First-principles data

Q: What does r²SCAN give for Zr3Cu2Al4 in C2/m, no. 12?
A: The average volume per atom is 17.2 A^3/atom.

Task: estimate the r²SCAN result for Ca2Cu4AlSi3 in P-4m2, no. 115.
Answer: average volume per atom 16.2 A^3/atom

Task: estimate the r²SCAN+rVV10 result for KIn2Br3 in I4/mmm.
Answer: average volume per atom 35.1 A^3/atom

Task: estimate the r²SCAN+rVV10 result for Cu2As4S3Cl2 in P21/m, no. 11.
Answer: average volume per atom 22.1 A^3/atom

Q: What does r²SCAN+rVV10 give for K2Pm2ZrS6 in C2/m, no. 12?
A: The average volume per atom is 27.7 A^3/atom.

Q: What does r²SCAN give for NiPtSn in P21/m, no. 11?
A: The average volume per atom is 15.6 A^3/atom.

Task: estimate the r²SCAN+rVV10 result for K2USb2S6 in C2/m, no. 12.
Answer: average volume per atom 28.1 A^3/atom

Task: estimate the r²SCAN result for CsAcPdO3 in C2/m, no. 12.
Answer: average volume per atom 18.9 A^3/atom

Task: estimate the r²SCAN result for Sc4Au2ZnGa in R-3m.
Answer: average volume per atom 19.1 A^3/atom

Task: estimate the r²SCAN result for Sc2IrPt3Sn4 in P-4m2, no. 115.
Answer: average volume per atom 20.6 A^3/atom

Q: What does r²SCAN give for Pb5(PO4)3F in P63/m?
A: The average volume per atom is 15.0 A^3/atom.

Q: What does r²SCAN give for La6RuPt3 in P21/c, no. 14?
A: The average volume per atom is 29.7 A^3/atom.

Q: What does r²SCAN give for La4Ag2InAl in R-3m?
A: The average volume per atom is 29.0 A^3/atom.

Q: What does r²SCAN give for Sc4PtCu2Al in R-3m, no. 166?
A: The average volume per atom is 17.8 A^3/atom.

Task: estimate the r²SCAN result for Na2Ca2F7 in P-4m2, no. 115.
Answer: average volume per atom 13.7 A^3/atom

Q: What does r²SCAN give for Ta4CrFe3 in P4/mmm, no. 123?
A: The average volume per atom is 14.4 A^3/atom.

Task: estimate the r²SCAN result for NiPt in Cmm2, no. 35.
Answer: average volume per atom 13.3 A^3/atom

Q: What does r²SCAN give for Ba3InGaGe2 in Imm2, no. 44?
A: The average volume per atom is 33.0 A^3/atom.

Q: What does r²SCAN+rVV10 give for SrAg2ZrCl8 in P-1, no. 2?
A: The average volume per atom is 26.1 A^3/atom.

Q: What does r²SCAN+rVV10 give for C5H12ClN3O2 in P21?
A: The average volume per atom is 8.4 A^3/atom.

Q: What does r²SCAN+rVV10 give for C24H23NO5S in P1, no. 1?
A: The average volume per atom is 9.7 A^3/atom.

Q: What does r²SCAN give for La5GdN6 in P1?
A: The average volume per atom is 18.2 A^3/atom.

Task: estimate the r²SCAN+rVV10 result for Rb2KMg2Cl7 in I4/mmm, no. 139.
Answer: average volume per atom 26.4 A^3/atom

Q: What does r²SCAN+rVV10 give for C13H11ClF3NO2 in P-1, no. 2?
A: The average volume per atom is 9.8 A^3/atom.

Q: What does r²SCAN give for Ta3MoCr8 in P3m1, no. 156?
A: The average volume per atom is 13.5 A^3/atom.

Q: What does r²SCAN+rVV10 give for C9H10AgClN6O4 in P-1?
A: The average volume per atom is 11.0 A^3/atom.

Q: What does r²SCAN give for WCoRu in Ima2, no. 46?
A: The average volume per atom is 13.2 A^3/atom.

Task: estimate the r²SCAN result for NaYSiO4 in Pnma, no. 62.
Answer: average volume per atom 13.1 A^3/atom
Experiment gives NaYSiO4 (Pna21) a volume of 13.04 Å³/atom (diffraction).

Q: What does r²SCAN+rVV10 give for K6CoSe4 in P63mc, no. 186?
A: The average volume per atom is 31.4 A^3/atom.

Task: estimate the r²SCAN result for CaScIn2 in Fm-3m.
Answer: average volume per atom 25.0 A^3/atom

Q: What does r²SCAN+rVV10 give for Cs2Zn3GeP4 in C222, no. 21?
A: The average volume per atom is 23.8 A^3/atom.

Q: What does r²SCAN+rVV10 give for Rb3InSb2 in Ibam, no. 72?
A: The average volume per atom is 42.5 A^3/atom.